{"formula": "monoclinic SnTeS4", "sg": "C2/m, #12", "xc": "HSE06+D3", "remark": "without LO-TO splitting", "highest zone-center phonon frequency [cm⁻¹]": 341}
{"formula": "trigonal In2Se", "sg": "P-3m1, #164", "case": "under biaxial strain of -1.5% in the (11-20) plane, other dimensions fixed", "xc": "MACE-MPA-0 (machine-learned potential)", "remark": "without LO-TO splitting", "highest zone-center phonon frequency [cm⁻¹]": 104}
{"formula": "2H-BaNiO3", "case": "under uniaxial strain of -2% in the [0001] direction", "xc": "SevenNet-0 (machine-learned potential)", "remark": "without LO-TO splitting", "highest zone-center phonon frequency [cm⁻¹]": 539}
{"formula": "cubic BAs", "case": "[110] axis strained by +1.6%, remaining dimensions unchanged", "expt.": "unstrained BAs (zinc blende, F-43m): highest zone-centre phonon 698 cm⁻¹ (single crystal, 294 K, Raman spectroscopy)", "xc": "PET-OMat-S (machine-learned potential)", "remark": "without LO-TO splitting", "highest zone-center phonon frequency [cm⁻¹]": 683}
{"formula": "LaAu2Pb2", "sg": "I4/mmm", "xc": "DFT (r2SCAN)", "remark": "without LO-TO splitting", "highest zone-center phonon frequency [cm⁻¹]": 140}
{"formula": "rhombohedral LaYSbTe", "sg": "R3m, #160", "xc": "MACE-MPA-0 (machine-learned potential)", "remark": "without LO-TO splitting", "highest zone-center phonon frequency [cm⁻¹]": 145}
{"formula": "rhombohedral FrRb2Ag3As2", "sg": "R-3m, #166", "xc": "PET-MAD-S 1.6 (machine-learned potential)", "remark": "without LO-TO splitting", "highest zone-center phonon frequency [cm⁻¹]": 225}
{"formula": "tetragonal YAlV2O8", "sg": "I-4, #82", "xc": "r²SCAN+D3(BJ)-ATM", "remark": "without LO-TO splitting", "highest zone-center phonon frequency [cm⁻¹]": 862}
{"formula": "cubic Li2MgGa", "sg": "Fm-3m, #225", "xc": "hybrid DFT (HSE06)", "remark": "without LO-TO splitting", "highest zone-center phonon frequency [cm⁻¹]": 360}
{"formula": "trigonal GaSbTeO6", "sg": "P312, #149", "xc": "DFT (r2SCAN)", "remark": "without LO-TO splitting", "highest zone-center phonon frequency [cm⁻¹]": 669}
{"formula": "hexagonal WMo3S8", "sg": "P-6m2, #187", "case": "strained +2.25% in shear between [1-100] and [0001]", "xc": "GFN1-xTB (tight binding)", "remark": "doubtful: it relaxed to a cell whose proportions differ from the given one's by over 8%; without LO-TO splitting", "highest zone-center phonon frequency [cm⁻¹]": 443}
{"formula": "monoclinic Sr2Ca4TeSe5", "sg": "C2, #5", "case": "strained +1.12% in shear between [100] and [010]", "xc": "SevenNet-l3i5+D3(BJ) (machine-learned potential)", "remark": "without LO-TO splitting", "highest zone-center phonon frequency [cm⁻¹]": 225}
{"formula": "rhombohedral Mg2In3GaO8", "sg": "R-3m, #166", "case": "-1.2% equibiaxial strain in (11-20)", "xc": "DFT (r2SCAN)", "remark": "without LO-TO splitting", "highest zone-center phonon frequency [cm⁻¹]": 641}
{"formula": "tetragonal SrAuGe3", "sg": "I4mm, #107", "xc": "DFT-PBEsol", "remark": "without LO-TO splitting", "highest zone-center phonon frequency [cm⁻¹]": 212}
{"formula": "Ba2IrZnO6", "sg": "Fm-3m", "case": "at 3 GPa", "xc": "MACE-MPA-0 (machine-learned potential)", "remark": "not the ground state; without LO-TO splitting", "highest zone-center phonon frequency [cm⁻¹]": 676}
{"formula": "hexagonal SrHgSn", "sg": "P63mc, #186", "case": "under uniaxial strain of +2% in the [0001] direction", "xc": "DFT-PBEsol", "remark": "without LO-TO splitting", "highest zone-center phonon frequency [cm⁻¹]": 136}
{"formula": "tetragonal WZnAl2", "sg": "I-4m2, #119", "case": "under biaxial strain of +2% in the (001) plane, other dimensions fixed", "xc": "DFT-PBEsol", "remark": "without LO-TO splitting", "highest zone-center phonon frequency [cm⁻¹]": 328}
{"formula": "trigonal TaSi4C5", "sg": "P3m1, #156", "xc": "PET-OMat-S (machine-learned potential)", "remark": "without LO-TO splitting", "highest zone-center phonon frequency [cm⁻¹]": 850}
{"formula": "rhombohedral Rb2TiCl6", "sg": "R-3, #148", "case": "lattice fixed to that of Rb2ZrCl6", "xc": "DFT (r2SCAN)", "remark": "without LO-TO splitting", "highest zone-center phonon frequency [cm⁻¹]": 324}
{"formula": "tetragonal RbHgP", "sg": "P4/nmm, #129", "xc": "optPBE-vdW", "remark": "without LO-TO splitting", "highest zone-center phonon frequency [cm⁻¹]": 208}
{"formula": "cubic perovskite BaSiO3", "sg": "Pm-3m, #221", "xc": "DFT-PBEsol", "remark": "without LO-TO splitting", "highest zone-center phonon frequency [cm⁻¹]": 511}
{"formula": "tetragonal NbRh3Al2", "sg": "P4/mmm, #123", "xc": "DFT (r2SCAN)", "remark": "without LO-TO splitting", "highest zone-center phonon frequency [cm⁻¹]": 375}
{"formula": "WMoSn", "sg": "I4/mmm", "xc": "SevenNet-0 (machine-learned potential)", "remark": "doubtful: it relaxed to a cell whose proportions differ from the given one's by over 8%; without LO-TO splitting", "highest zone-center phonon frequency [cm⁻¹]": 176}
{"formula": "tetragonal RbCo2P2", "sg": "I4/mmm, #139", "xc": "SevenNet-0 (machine-learned potential)", "remark": "without LO-TO splitting", "highest zone-center phonon frequency [cm⁻¹]": 352}